First-principles data

DFT-r2SCAN run on AlGa3N2P2 (#8) finished: lowest zone-center optical phonon frequency (negative if imaginary) = 88.26 cm-1
DFT-HSE06 run on AlInScY (#99) finished: lowest zone-center optical phonon frequency (negative if imaginary) = 113.1 cm-1
DFT-HSE06 run on Cu2BaTe2 (#164), on the lattice of SrCu2Te2 finished: lowest zone-center optical phonon frequency (negative if imaginary) = 41.58 cm-1
DFT-PBEsol run on Si (Ia-3), -1.2% uniaxial strain along [111] (remark: metallic, and in good metals electrons carry most of the heat; the lattice part leaves out scattering by electrons, so may be too high) finished: lowest zone-center optical phonon frequency (negative if imaginary) = 146.9 cm-1, direction-averaged lattice contribution to the thermal conductivity at room temperature = 12.08 W m⁻¹ K⁻¹, κ_L perpendicular to c at room temperature = 12.50 W m⁻¹ K⁻¹, lattice contribution to the c-axis thermal conductivity at room temperature = 11.25 W m⁻¹ K⁻¹, directionally averaged lattice thermal conductivity at room temperature without isotope scattering = 12.24 W m⁻¹ K⁻¹ [experimental value: unstrained Si (Ia-3): thermal conductivity = 20 W/(m K) (polycrystal, 300 K, measured total)]
HISS run on SnZnScMg (#216) finished: lowest zone-center optical phonon frequency (negative if imaginary) = 119.6 cm-1
DFT-r2SCAN run on CaZrN2 (R-3m) finished: lowest zone-center optical phonon frequency (negative if imaginary) = 132.5 cm-1
PET-OMat-S (machine-learned potential) run on Au2Hf (#139), on the lattice of TiAu2 finished: lowest zone-center optical phonon frequency (negative if imaginary) = 124.3 cm-1
DFT (LDA) run on SnOsNbLi (#216) finished: lowest zone-center optical phonon frequency (negative if imaginary) = 179.4 cm-1, orientationally averaged electronic relative permittivity ε_r,∞ = 25.99, orientationally averaged refractive index in the long-wavelength limit = 5.098, optical birefringence (extraordinary minus ordinary) = 0.000
DFT-HSE06 run on TaRbO3 (#148), on the lattice of KTaO3 finished: lowest zone-center optical phonon frequency (negative if imaginary) = 91.85 cm-1
SevenNet-0 (machine-learned potential) run on Sn4Ag2Pd (#166), on the lattice of PdCu2Sn4 finished: lowest zone-center optical phonon frequency (negative if imaginary) = 51.00 cm-1
DFT-r2SCAN run on Ir5Tl (Cmmm) finished: lowest zone-center optical phonon frequency (negative if imaginary) = 70.73 cm-1
PET-OMAD-S (machine-learned potential) run on Hg5S2Se3 (R3m) finished: lowest zone-center optical phonon frequency (negative if imaginary) = 16.27 cm-1
DFT-HSE06 run on RhIrCa2N2 (#47) finished: lowest zone-center optical phonon frequency (negative if imaginary) = 76.31 cm-1
DFT-PBEsol run on InCuSSe (#24), -2.25% uniaxial strain along [001] finished: lowest zone-center optical phonon frequency (negative if imaginary) = 60.06 cm-1
rVV10 run on C2ClNO (#2), at 3 GPa finished: lowest zone-center optical phonon frequency (negative if imaginary) = 89.56 cm-1
DFT-PBEsol run on Zn3MgS4 (#156) finished: lowest zone-center optical phonon frequency (negative if imaginary) = 47.86 cm-1